Within r²SCAN, PbWNbTi in P4/nmm is found to have a volume of 20.2 Å³/atom.

α′-tetraphosphorus triselenide in Pnma was studied in r2SCAN+rVV10, where its volume equals 26.6 Å³/atom.

Within r2SCAN+rVV10, NiAs-type titanium monotelluride (spin-unpolarized) is found to have a volume of 21.0 Å³/atom. Experiment gives TiTe (P63/mmc) a volume of 20.34 Å³/atom (diffraction).

Within r2SCAN+rVV10, Rh2InAl in P4/mmm is found to have a volume of 14.7 Å³/atom.

LiZr2O2 in R-3m was studied in r²SCAN, where its volume equals 13.6 Å³/atom.

Hf28N29 in R-3m was studied in r2SCAN+rVV10, where its volume equals 11.7 Å³/atom.

Within r²SCAN, Al3ZnCu2RhNi in R3m is found to have a volume of 12.6 Å³/atom.

Within r²SCAN, Zr2HfCN2 in Immm is found to have a volume of 12.2 Å³/atom.

TlPF6 in R-3 was studied in r2SCAN+rVV10, where its volume equals 13.7 Å³/atom. In experiments on TlPF6 (Pa-3), the volume is 15.64 Å³/atom (diffraction).

Within r²SCAN, neodymium indate in R3c is found to have a volume of 14.1 Å³/atom.

Al2CS in I-42d was studied in r2SCAN+rVV10, where its volume equals 15.1 Å³/atom.

Ni12Y2P7 in P-6 was studied in r2SCAN+rVV10, where its volume equals 12.1 Å³/atom.

Hg32Be6GeTcSe40 in P-4 was studied in r2SCAN+rVV10, where its volume equals 26.7 Å³/atom.

Within r²SCAN, Os2TaIn in Fm-3m is found to have a volume of 16.2 Å³/atom.

Within r2SCAN+rVV10, zinc germanium phosphide in R3m is found to have a volume of 19.9 Å³/atom. In experiments on ZnGeP2 (I-42d), the volume is 20.05 Å³/atom (diffraction).

Within HSEsol, Y2BaTe4 in Pnma is found to have a volume of 34.5 Å³/atom. Experimentally, it has a volume of 34.95 Å³/atom (diffraction).

Tb3CeSe6 in R3 was studied in r²SCAN, where its volume equals 29.9 Å³/atom.

Within r2SCAN+rVV10, TlAl3B4O12 in C2/c is found to have a volume of 8.9 Å³/atom.

Sn2MgCa2Li2Te6 in R3m was studied in r2SCAN+rVV10, where its volume equals 28.9 Å³/atom.

Within r²SCAN, TaSc3O7 in Cmcm is found to have a volume of 11.4 Å³/atom.

Within r²SCAN, Be12CON6 in R-3 is found to have a volume of 6.9 Å³/atom.

PbLi2GeS4 in I-42m was studied in r²SCAN, where its volume equals 20.9 Å³/atom.

Sr3Ge2As4 in C2/c was studied in r²SCAN, where its volume equals 27.5 Å³/atom. Measurements on Sr3Ge2As4 (P21/c) find a volume of 27.21 Å³/atom (diffraction).

Y2C electride in R-3m was studied in r2SCAN+D4, where its volume equals 23.0 Å³/atom. When it is measured, the volume is 22.71 Å³/atom (diffraction).

Within r²SCAN, hexavanadium tridecaoxide in C2/m is found to have a volume of 11.4 Å³/atom. When it is measured, the volume is 11.49 Å³/atom (diffraction).

SnNiCo in P63/mmc was studied in r²SCAN, where its volume equals 13.8 Å³/atom. As measured, it has a volume of 12.76 Å³/atom (diffraction).

GaCo2Fe2Te in P-6 was studied in r²SCAN, where its volume equals 16.0 Å³/atom.

Ga15AgY16O48 in P-1 was studied in r2SCANh, where its volume equals 11.0 Å³/atom.

Ba3Sr2O8F2 in C2/m was studied in r²SCAN, where its volume equals 16.0 Å³/atom.

Within r2SCAN+rVV10, Hf2B3Sb in P-3m1 is found to have a volume of 13.8 Å³/atom.

Within HSE, ThCu2Cs2S4 in Pnnm is found to have a volume of 31.0 Å³/atom.

cadmium selenide in P63/mmc was studied in r2SCAN+rVV10, where its volume equals 27.1 Å³/atom. Experimentally, CdSe (P63mc) has a volume of 28.05 Å³/atom (diffraction).